PET-MAD-S 1.6 (machine-learned potential) run on orthorhombic BaVN3 in Cmcm, No. 63, under 4 GPa pressure finished: volume = 15.0 Å³/atom
DFT-LDA run on monoclinic Pb3SnS4 in C2/m, No. 12 finished: volume = 24.1 Å³/atom
DFT (PBEsol) run on BaHBrCl in Pm, at 1 GPa finished: volume = 25.1 Å³/atom
r2SCAN meta-GGA run on orthorhombic Fr2CuAgO4 in Amm2, No. 38 finished: volume = 24.3 Å³/atom
GFN1-xTB (tight binding) run on W3S8O in Cmmm finished: volume = 26.7 Å³/atom
BLYP run on tetragonal Zr2GaSb3 in P-4m2, No. 115 finished: volume = 24.6 Å³/atom
rMS-RPBEl run on Cu3Au-type TaIr3, under 6 GPa pressure finished: volume = 14.4 Å³/atom; vs experiment: TaIr3 (Pm-3m) at ambient pressure: volume 14.70 Å³/atom (diffraction)
OFR2 run on Pd2P in Fm-3m finished: volume = 15.2 Å³/atom
DFT (PBEsol) run on trigonal NiAuPb2 in P-3m1, No. 164 finished: volume = 21.4 Å³/atom
WC run on trigonal MgCd2P2 in P-3m1, No. 164 finished: volume = 20.3 Å³/atom
DFT (PBEsol) run on rhombohedral SnMo3Se8 in R-3, No. 148 finished: volume = 20.6 Å³/atom
PET-OMAD-S (machine-learned potential) run on orthorhombic Cu2ZnSiSe2Te2 in Fmm2, No. 42, under uniaxial strain of +2% in the [001] direction finished: volume = 23.5 Å³/atom